Computed values

- AgZn$_2$AlSe$_4$ (space group I-42m): DFT (r2SCAN) modulus of rigidity (G) 24 GPa, Young's modulus E 64 GPa
- Li$_6$Mg$_6$In$_6$Te$_{17}$Se (space group P1): hybrid DFT (HSE06) calculated minimum direct band gap 2.41 eV, calculated energy gap including spin-orbit interaction 2.16 eV
- KBa$_2$Ta$_2$VO$_9$ (space group P-3m1): hybrid DFT (HSE06) calculated minimum direct band gap 2.49 eV, calculated energy gap including spin-orbit interaction 2.19 eV
- LiMg$_7$Te$_7$Cl (space group P-4): r²SCAN+rVV10 B$_0$ 25 GPa
- (31-3) Pd$_5$Sb$_3$ surface (space group C2/c): DFT (r2SCAN) work function Φ 4.64 eV
- ZrW2O8 (space group P-1): hybrid DFT (HSE06) calculated minimum direct band gap 3.95 eV; vs measured: ZrW2O8 (P213): band gap 4.0 eV (powder)
- Li$_2$La$_3$C (space group I4/mmm), face: (0 0 1): a learned potential, on slabs that it relaxed and DFT didn't ⟨γ⟩_Wulff (MLIP-relaxed slabs, not DFT-relaxed) 0.45 J/m^2, area fraction of the dominant facet family in the Wulff shape (MLIP-relaxed slabs, no DFT relaxation) 37 %, flatness of the equilibrium crystal shape from slabs relaxed with a machine-learning potential rather than DFT 1.53, elongation of the Wulff construction from slabs optimized with a machine learning interatomic potential but not with DFT 1, Wulff particle sphericity Ψ (surface slabs relaxed by a machine-learning force field, not DFT) 0.88, area fraction of {001} facets in the Wulff shape (MLIP-relaxed slabs, no DFT relaxation) 37 %
- Y$_3$SbO$_6$ (space group I2$_1$3), Ca atom occupying an Y lattice site: the study of a defect (r²SCAN, against HSE06's band edges) impurity formation energy for a Fermi level at the center of the band gap -0.46 eV
- (110) Ho$_2$AlGe$_2$ surface (space group Immm): DFT (r2SCAN) work function Φ 4.32 eV
- TiTa$_2$W$_3$Re$_4$ (space group R-3m): DFT (r2SCAN) calculated density 18.00 g/cc, energy relative to competing phases 42 meV atom⁻¹, cohesion energy 7.79 eV per atom, N(E$_F$) 0.35 per eV per atom
- Ti8TaW11N20 (space group Pm), (10-2) surface: DFT (r2SCAN) specific surface energy 2.72 J/m^2
- KNaTeOF$_6$ (space group P2$_1$/c): DFT (r2SCAN) calculated density 3.47 g/cc, cohesion energy 3.57 eV per atom
- HfNi$_4$Cu (space group F-43m): r²SCAN, from the Fermi surface average plasma frequency ω$_p$ 3.94 eV
- Sm$_{18}$Si$_4$As$_{17}$ (space group R-3m): DFT (r2SCAN) calculated density 6.87 g/cc, energy relative to competing phases 28 meV atom⁻¹, N(E$_F$) 0.16 per eV per atom
- TaNb$_2$O$_3$ (space group P4/mmm): DFT (PBEsol) modulus of rigidity (G) 166 GPa, Young's modulus E 414 GPa
- CsSnP$_3$ (space group R-3m): vdW-DF-cx calculated energy band gap 1.25 eV
- PtSO$_4$ (space group C2/c): DFT (r2SCAN) B$_0$ 26 GPa
- (120) GeP$_2$N$_4$ surface (space group Pna2$_1$): r²SCAN+rVV10 (remark: perhaps lowered by a distortion) specific surface energy 1.38 J/m^2
- YThBeAl$_2$Si$_3$ (space group P3m1): DFT (LDA) average volume per atom 18.7 Å^3/atom
- Y2AlO4Cl (space group Pbcm): r²SCAN+rVV10 average volume per atom 13.8 Å^3/atom
- BaSr3Cu12O16 (space group Immm), (001) surface: DFT (r2SCAN) specific surface energy 0.65 J/m^2
- (001) Hf$_4$Si$_3$As$_5$ surface (space group P-42m): the study of adsorption in HSE06+D4 (starting from r²SCAN's structures) E$_{ads}$(H) from HSE06+D4 -0.49 eV, energy of adsorption of OH from the D4-corrected HSE06 hybrid functional 0.12 eV, difference in adsorption energies (H minus OH) at the HSE06-D4 level -0.61 eV
- Au$_3$Ta$_7$O$_{19}$ (space group P6$_3$/m): hybrid DFT (HSE06) E$_f$ -2.40 eV per atom
- Ti5Si3O (space group P63/mcm), (11-22) surface: DFT (r2SCAN) work function Φ 3.86 eV
- Zr$_5$In$_4$ (space group P4/mmm): DFT (r2SCAN) calculated density 7.62 g/cc, energy relative to competing phases 23 meV atom⁻¹, cohesion energy 4.61 eV per atom, N(E$_F$) 0.68 per eV per atom
- CsNaZr$_6$Co$_2$P$_4$S$_4$ (space group R-3m): DFT (r2SCAN) energy relative to competing phases 12 meV atom⁻¹, N(E$_F$) 0.21 per eV per atom
- Bi(OH)2F (space group Pmmn): hybrid DFT (HSE06) calculated energy band gap 3.11 eV
- Er$_8$MnAl$_7$O$_{24}$ (space group P-1): r²SCAN0 calculated density 8.19 g/cc, energy relative to competing phases 14 meV atom⁻¹
- Li$_2$Sr$_3$CaY$_2$Mg$_{10}$N$_{12}$ (space group P3m1): DFT (r2SCAN) E$_f$ -1.00 eV per atom
- LaAlN$_2$ (space group I-42d): HSE06+D3 calculated minimum direct band gap 3.34 eV, calculated energy gap including spin-orbit interaction 3.19 eV, calculated density 5.98 g/cc, energy relative to competing phases 175 meV atom⁻¹
- NaLiCaI$_4$ (space group P4$_1$22): an estimate of Ce³⁺'s light (PBEsol ΔSCF and a learned potential's force constants) predicted Stokes shift ΔS of the Ce³⁺ activator 0.22 eV, estimated bandwidth of each component of the Ce³⁺ emission doublet at 300 K 179 meV
- Cs$_2$GaAlTi$_2$O$_8$ (space group P2$_1$): DFT (r2SCAN) B$_0$ 35 GPa